First-principles data

At the HSE03 level, Sr2SnTiO6 (Pmm2) shows a calculated smallest direct gap of 4.345 eV.
At the MACE-MPA-0 (machine-learned potential) level, AlCuO2 (P4/mmm) (remark: doubtful: it includes the strain energy of another functional's geometry) shows a formation energy of -1.43 eV/atom.
According to r2SCAN meta-GGA, ordered Hf0.5Ti0.5Si (P21/m) has a density of states within about 0.2 eV of the Fermi level of 0.254 states/eV per atom.
At the PET-OMAD-S (machine-learned potential) level, Ba2SrCaTi4O12 (I4/mmm) (-1% biaxial strain in the (110) plane) shows a volume of 11.9 Å³/atom.
According to DFT-LDA, ZrCaO3 (P3m1) ((0001)-plane biaxial strain: +2%) (remark: without LO-TO splitting) has a highest zone-center phonon frequency of 634 cm-1.
According to GFN1-xTB (tight binding), 2H-Si0.5Ge0.5 (remark: without LO-TO splitting) has a highest zone-center phonon frequency of 333 cm-1. Measurements on Si0.5Ge0.5 (diamond-type random alloy, Fd-3m) find a highest zone-centre phonon of 490 cm⁻¹ (film, 300 K, Raman scattering).
According to WC, Hg2Ag3Zr3 (Pmm2) has a density of states within about 0.2 eV of the Fermi level of 0.621 states/eV per atom.
According to DFT (PBEsol), SnSi5C6 (Cm) (-0.75% [001] uniaxial strain) has a calculated smallest direct gap of 2.182 eV.
According to MACE-MPA-0 (machine-learned potential), Nb3Ta3C2B4 (P-3m1) has a bulk modulus of 309 GPa.
At the PET-OMat-S+D3(BJ) (machine-learned potential) level, ordered Sc0.75In0.25N (Cmmm) shows a formation energy of -1.54 eV/atom.
At the PET-OMat-S (machine-learned potential) level, PbZnTe2 (R-3m) (at 2 GPa) shows a volume of 28.2 Å³/atom.
According to DFT (PBE), CoLi2Cl4 (Cmmm) (+1% [010] uniaxial strain) has a net magnetic moment of 0.43 μB/atom. In experiments on unstrained CoLi2Cl4 (Cmmm), the saturation moment per atom is 0.34 μB (powder, in a saturating field, 2.5 K, SQUID magnetisation at 70 kOe).
According to SCAN, rock-salt ScS (Fm-3m) ((001)-plane biaxial strain: +2%) has a density of states within about 0.2 eV of the Fermi level of 0.538 states/eV per atom, a mean Fermi velocity of 7.146 10⁵ m/s, an energy relative to the unstrained cell of 7.886 meV/atom and a mean in-plane stress, positive in tension of 4.848 GPa.
At the DFT (PBEsol) level, Al5InN6 (P3m1) (at 15 gigapascals) shows a lowest optical phonon at the zone centre (negative if imaginary) of 70.80 cm⁻¹, a mean electronic relative permittivity of 4.953 and a long-wavelength refractive index (mean over directions) of 2.226.
At the PW91 level, MgSnO2 (P21/m) shows a mean electron effective mass of 0.65 m_e.
According to revPBE+D3(BJ), ordered Ga0.25Al0.75N (P3m1) ((0001)-plane biaxial strain: +3%) has a mean electron effective mass of 0.26 m_e.
According to rev-vdW-DF2, ReSeTe (P-6m2) (constrained to the WSeTe lattice) has a net magnetic moment of 0.07 μB/atom.
At the PBEsol+D3(BJ) level, Ga3InTeSe3 (P3m1) ((0001) biaxial strain, ε∥ = -2.4%, ε⊥ = 0) shows a calculated band gap of 0.74 eV.
At the DFT-LDA level, ordered Al0.25Ga0.75Bi (P-43m) shows a density of states within about 0.2 eV of the Fermi level of 0.091 states/eV per atom.
According to DFT (PBEsol), Cu2Co2PtIr (P3m1) (+0.5% [0001] uniaxial strain) has a net magnetic moment of 0.62 μB/atom.
At the DFT-LDA level, ordered InP0.5As0.5 (P3m1) (-1% [0001] uniaxial strain) (remark: without LO-TO splitting) shows a highest zone-center phonon frequency of 315 cm-1.
At the r²SCAN+rVV10 level, MoTaTe4 (P2/m) shows a volume of 26.7 Å³/atom.
According to DFT-LDA, HgSnS2 (Pm) has a formation energy of -0.61 eV/atom.
According to MACE-MPA-0+D3(BJ) (machine-learned potential), Sn4Se5S3 (Cm) (remark: without LO-TO splitting) has a highest zone-center phonon frequency of 285 cm-1.